Simulation summary

With HSE06 hybrid DFT, we obtain for a RhPt₈Al₂(001) slab (#12) (11.8 Å film) a computed E_gap of 0.00 eV.

Calculations on a sheet of Ti₂SiAsTe₂ (#115) (1 layer) with HSE06+D3(BJ) yield a computed E_gap of 0.00 eV.

Calculations on YAl (#221) with vdW-DF-cx yield a computed E_gap of 0.00 eV.

Calculations on the (001) surface of Fe3N2 (Pnma) (5.5 Å film) with HSE06 hybrid DFT yield a computed E_gap of 0.00 eV.

With HSE06 hybrid DFT, we obtain for a Pt₂Pd₄In(001) slab (#12) (12.5 Å film) a computed E_gap of 0.00 eV.

With HSE06 hybrid DFT, we obtain for a (11-20) film of LaScNi₂Si₂ (about 8 Å thick (on the ordered crystal's own axes), with Lu for the outermost La) a computed E_gap of 0.00 eV.

With HSE06 hybrid DFT, we obtain for YMo4Cu3O12 (Im-3) a computed E_gap of 0.00 eV.

Calculations on a (110) film of Zr₅In₃ (about 8 Å thick ({101} on the underlying tetragonal axes), with Ga for the outermost In) with HSE12 yield a computed E_gap of 0.00 eV.

With v2-sregTM, we obtain for NbTi5C6 (C2/m) a computed E_gap of 0.00 eV.

Calculations on a Li₂TlMnBr₆(100) slab (#2) (10.4 Å film) with HSE06 hybrid DFT (remark: doubtful: the cells may differ in a second way, such as a distortion that only some of them made, so their differences needn't come from the stated change) yield a computed E_gap of 1.17 eV.

With HISS, we obtain for a CsKC₂(010) slab (#62) (8.8 Å film) a computed E_gap of 3.83 eV.

Calculations on a SrSnTeO₆(11-20) slab (#149) (8.0 Å film) with DFT (PBEsol) yield a computed E_gap of 1.58 eV.

With BEEF-vdW, we obtain for CSiGe₂ (#31) a computed E_gap of 0.00 eV.

With HSE06 hybrid DFT, we obtain for a (001) film of Pd₂Au₄In₃ (about 8 Å thick (on the ordered crystal's own axes), with Ga for the outermost In) a computed E_gap of 0.00 eV.

With HSE06 hybrid DFT, we obtain for the (001) surface of pyrite-type GeN2 (Pa-3) (4.7 Å film) a computed E_gap of 2.35 eV.

Calculations on a (110) film of TiRh8 (about 11 Å thick ({100} on the underlying cubic axes), with Ru for the outermost Rh) with HISS yield a computed E_gap of 0.00 eV.

Experiment gives bulk PtAl (P213) a band gap of 0 eV (a metal, no gap). Calculations on a B20 PtAl(001) slab (7.3 Å film) with r2SCAN meta-GGA yield a computed E_gap of 0.00 eV.

Calculations on a Sc₂Cu₂Zn(100) slab (#127) (3.5 Å film) with r2SCAN meta-GGA yield a computed E_gap of 0.00 eV.

With HSE06 hybrid DFT, we obtain for AlGaS₃ (#9) a computed E_gap of 3.96 eV.

With HSE06 hybrid DFT, we obtain for a NbV₂(10-10) slab (#194) (13.1 Å film) a computed E_gap of 0.00 eV.

With HSE06 hybrid DFT, we obtain for the (11-20) surface of Sr3Ni3Ga4 (R3m) (10.3 Å film) a computed E_gap of 0.00 eV.

With HSE06 hybrid DFT, we obtain for Ba₂LaRuO₆ (#225) (remark: not the ground state) a computed E_gap of 2.21 eV.

Calculations on a MoCoNi₂Si₅(010) slab (#44) (3.8 Å film) with HSE06 hybrid DFT yield a computed E_gap of 0.00 eV.

Measurements on bulk BiSBr (SbSI type, Pnma) find a band gap of 1.88 eV. Calculations on a sheet of BiSBr (#11) (3 layers) with HISS yield a computed E_gap of 2.45 eV.